| Crystal | Symmetry | Case | Method | Remark | Result | observed |
|---|---|---|---|---|---|---|
| monoclinic gallium oxide | - | under biaxial strain of -2% in the (001) plane | r2SCAN | - | energy relative to the unstrained cell 9.199 meV/atom; mean in-plane stress, positive in tension -6.950 GPa | - |
| rhombohedral ordered Zn0.5Hg0.5TiO3 | R3 | - | SCAN+rVV10 | - | volume 11.1 Å³/atom | - |
| scheelite-type YVO4 | I41/a | - | r2SCAN | - | bulk modulus 155 GPa | bulk modulus 138 GPa (powder, high-pressure XRD) |
| tetragonal SnHgK2Se4 | I-42m | under biaxial strain of -3% in the (001) plane | r2SCAN | - | lowest optical phonon at the zone centre (negative if imaginary) 37.98 cm⁻¹ | - |
| CdZn4O5 | I4/mmm | - | HSE06 | - | formation energy -1.28 eV/atom | - |
| YScAu2Ga2 | P-3m1 | - | PET-OMAD-S (machine-learned potential) | - | bulk modulus 98 GPa | - |
| RbK2ReO4 | I-4 | -0.8% biaxial strain in the (001) plane | LDA | - | computed smallest direct gap 1.998 eV | - |
| orthorhombic ordered Ga0.8Al0.2As0.4Sb0.6 | Imm2 | - | PET-OMat-S (machine-learned potential) | - | lowest optical phonon at the zone centre (negative if imaginary) 48.61 cm⁻¹; mean lattice thermal conductivity at 300 K 14.28 W/(m K); mean lattice thermal conductivity at 300 K with a single isotope of each element 14.45 W/(m K) | - |
| orthorhombic TiCs2Se3 | Cmcm | under biaxial strain of -1% in the (010) plane | HSE06 | - | lowest optical phonon at the zone centre (negative if imaginary) 25.52 cm⁻¹ | - |
| LiYS2 | R-3m | - | HSE06 | - | computed band gap 2.90 eV | - |
| orthorhombic NiAuLaCa | Amm2 | with the lattice vectors of CaLaIrNi | r2SCAN | - | mean distance to the nearest neighbour 2.750 Å; mean distance from the Au site to its 2 nearest neighbours 2.610 Å | - |
| tetragonal GaZnTiHf | I-4m2 | - | WC | - | density of states within about 0.2 eV of the Fermi level 0.804 states/eV per atom; mean Fermi velocity 3.351 10⁵ m/s | - |
| tetragonal PbSn2Si5 | P-42m | - | HISS | - | computed smallest direct gap 0.748 eV; shear modulus (Hill average) 50.07 GPa; Young's modulus (Hill average) 122.6 GPa; elastic constant C11 123.5 GPa; elastic constant C12 48.83 GPa; elastic constant C13 49.76 GPa | - |
| rhombohedral PtSnTiS6 | R3 | under biaxial strain of -2.4% in the (0001) plane | SevenNet-0+D3(BJ) (machine-learned potential) | doubtful: it relaxed to a cell whose proportions differ from the given one's by over 8% | volume 18.7 Å³/atom | - |
| hexagonal IrAuO2 | P63/mmc | - | r2SCAN | - | formation energy -0.43 eV/atom | - |
| rhombohedral AgY2C | R-3m | - | HSE06 | - | formation energy -0.31 eV/atom | - |
| orthorhombic lead antimonate (Pb2Sb2O7) | Imma | - | LDA | - | mean electron effective mass 0.75 m_e | - |
| tetragonal PtSr2Se | P4/mmm | - | r2SCAN | doubtful: two programs disagree under PBEsol | density 6.223 g/cm³ | - |
| cubic PtBa4 | Pm-3m | - | SevenNet-0 (machine-learned potential) | - | bulk modulus 18 GPa | - |
| rhombohedral BiMgCaI | R-3m | - | mBEEF | doubtful: it includes the strain energy of another functional's geometry | formation energy -1.08 eV/atom | - |
| cubic RhHfP | F-43m | - | DD-PBE0 | - | computed smallest direct gap 1.227 eV | - |
| CaPtBN | P4/nmm | - | PBEsol | - | elastic constant C33 276.2 GPa; elastic constant C44 66.41 GPa; Poisson's ratio (Hill average) 0.292; longitudinal speed of sound in a polycrystal 5.568 km/s; transverse speed of sound in a polycrystal 3.018 km/s; elastic Debye temperature 422.6 K | - |
| monoclinic PtSnZrSe6 | Cm | - | vdW-DF-C09 | - | computed smallest direct gap 0.764 eV | - |
| orthorhombic ordered In0.2Al0.8Sb0.2As0.8 | Imm2 | under biaxial strain of +1% in the (001) plane | PBEsol | without LO-TO splitting | highest zone-center phonon frequency 357 cm-1 | - |
| trigonal Zr2DyN3 | P-3m1 | - | HSE06 | - | net magnetic moment 0.79 μB/atom | - |
| inverse perovskite SnCa3O | - | (110) in-plane biaxial strain of +2.25%, no out-of-plane cell relaxation | LDA | without LO-TO splitting | highest zone-center phonon frequency 305 cm-1 | - |
| rhombohedral BeRb2Cs2As2 | R-3m | - | PBEsol | - | volume 39.6 Å³/atom | - |
| monoclinic Sn4Cu3 | C2/m | with the lattice vectors of Au3Sn4 | SevenNet-l3i5 (machine-learned potential) | without LO-TO splitting | highest zone-center phonon frequency 131 cm-1 | - |
| monoclinic ordered Sr0.5Ca0.5O2 | P2/c | - | HSE06 | - | density 3.813 g/cm³; mean distance to the nearest neighbour 1.800 Å; lattice constant a 6.952 Å; lattice constant b 3.760 Å; lattice constant c 7.206 Å; β of the conventional cell 117.6 ° | - |
| hexagonal Co3YB2 | P6/mmm | external pressure of 20 GPa | TM | - | density of states within about 0.2 eV of the Fermi level 0.495 states/eV per atom | - |
| Hg5SSeTe3 | R3m | -1% uniaxial strain along [0001] | Stillinger-Weber (force field) | - | volume 30.5 Å³/atom | - |
| rhombohedral AlCo2La | R-3m | - | PBEsol | doubtful: it relaxed to a cell whose proportions differ from the given one's by over 8% | lowest optical phonon at the zone centre (negative if imaginary) 84.07 cm⁻¹ | - |